First-principles data

- Bi1 Cl6 Cs2 Li1 in P4/mmm: HSE06@PBE calculated smallest direct gap 2.053 eV
- Al2 Ga1 N3 in P3m1: HSEsol calculated band gap 4.40 eV; vs lab value: Al2 Ga1 N3 (alloy, P63mc): band gap 4.87 eV (film, optical transmittance and reflectance)
- ordered MoS<sub>0.25</sub>Se<sub>0.25</sub>Te<sub>1.5</sub> in Pm, -0.75% uniaxial strain parallel to [010]: rev-vdW-DF2 volume 23.8 Å³/atom
- ScLuO3 in P3m1, +1.6% biaxial strain in the (0001) plane: GW (G0W0@PBE) (remark: doubtful) calculated band gap 4.39 eV
- Ca2ZnN2 in I4/mmm, +2.4% uniaxial strain along [110], other dimensions held: PBE (remark: without LO-TO splitting) highest zone-center phonon frequency 655 cm-1
- ordered PbHf<sub>0.5</sub>Ti<sub>0.5</sub>O<sub>3</sub> in Imm2: PBEsol volume 13.1 Å³/atom
- C8 Si7 Zr1 in Pm: HSE06@PBE calculated smallest direct gap 2.783 eV
- cubic Rb<sub>2</sub>Se: PBEsol calculated smallest direct gap 2.164 eV
- Cr1 Cu6 Zr1 in Pmm2: PBE (remark: doubtful) formation energy 0.06 eV/atom
- As1 Cu6 S8 Sb1 in Pm: PBE formation energy -0.21 eV/atom
- Mg3 P2 in P-3m1: PBE calculated band gap 1.34 eV; vs lab value: Mg3 P2 (Ia-3): band gap 1.6 eV (approximate value)
- SiO2 in P6222, +3% biaxial strain in the (11-20) plane: LDA lattice constant a 5.117 Å, lattice constant c 5.695 Å, density 2.394 g/cm³, mean distance to the nearest neighbour 1.615 Å, shortest distance from Si to its first shell of neighbours 1.610 Å, longest distance from Si to its first shell of neighbours 1.620 Å; vs lab value: unstrained SiO2 (β-quartz, P6222): a = 5, c = 5.5 Å, density 2.53 g/cm³
- ordered Ge<sub>0.5</sub>Si<sub>2.5</sub>N<sub>4</sub> in Pm, strained +6.75% in shear between [010] and [001]: PBEsol calculated band gap 3.96 eV
- Hf2CoNi3Si4 in C222, -1% uniaxial strain along [100]: PBEsol lattice constant a 5.177 Å, lattice constant b 9.674 Å, lattice constant c 5.233 Å, density 8.925 g/cm³, mean distance to the nearest neighbour 2.352 Å, shortest distance from Co to its first shell of neighbours 2.230 Å
- ordered W<sub>0.25</sub>Mo<sub>0.75</sub>Te<sub>2</sub> in Pmm2, +1% uniaxial strain parallel to [001]: HSE06@PBE calculated band gap 1.10 eV
- In1 S1 in I4/mcm, +0.75% uniaxial strain parallel to [110]: r2SCAN volume 25.7 Å³/atom; vs lab value: unstrained In1 S1 (Pnnm): volume 23.29 Å³/atom (diffraction)